DFT results

Experimentally, Ti3O5 (C2/c) has a volume of 10.68 Å³/atom (300 K, diffraction). Within r2SCAN+U, gamma-trititanium pentaoxide (C2/c) is found to have a volume of 10.9 Å^3/atom.

Within hybrid DFT (HSE06), Y₂Cu₂O₅ (Pna2₁) is found to have a Young's modulus E from the HSE06 hybrid functional of 152 GPa, a shear modulus of 58.2 GPa and a HSE06 bulk modulus of 132 GPa.

spinel zinc indate was studied in DD-RSH-CAM with spin-orbit coupling, where its calculated lowest direct band-to-band transition energy minus band gap in DD-RSH-CAM equals 0.02 eV.

Ba₃Ti₄O₉ (R3̄m) was studied in hybrid DFT (HSE06), where its net magnetization equals 0.00 μ_B/atom.

Within diffusion Monte Carlo on cohesion (with LDA's fixed nodes, against r2SCAN+rVV10), LiMgAlF₆ (P321) is found to have a change in cohesive energy on going from DFT to diffusion QMC of -0.05 eV per atom.

the V₈Ga (31̄2̄1) surface (R3̄) was studied in DFT (r2SCAN), where its surface energy per unit area equals 2.45 J m-2.

Within hybrid DFT (HSE06), SbO2(OH) (P21/c) is found to have a calculated lowest direct bandgap of 3.76 eV.

Within DFT (r2SCAN), the CuAl₃As₂Se₂ (001) surface (P4̄m2) is found to have a surface energy per unit area of 0.31 J m-2.

hexagonal triberyllium dinitride was studied in AFQMC on cohesion (against r2SCAN), where its AFQMC correction to the cohesive energy equals -0.13 eV per atom.

Measurements on Li2B12H12 (Pa-3) find a volume of 8.45 Å³/atom (293 K, diffraction). Within DFT (r2SCAN), Li₂B₁₂H₁₂ (Fm3̄) is found to have a volume of 9.4 Å^3/atom.

Within DFT (r2SCAN), the (221) surface of CaNi3Zn2 (Cmmm) (no spin) is found to have a workfunction of 3.69 eV.

natroxalate (sodium ethanedioate) was studied in diffusion Monte Carlo on cohesion (with LDA's fixed nodes), where its E_coh (DMC) equals 5.16 eV per atom.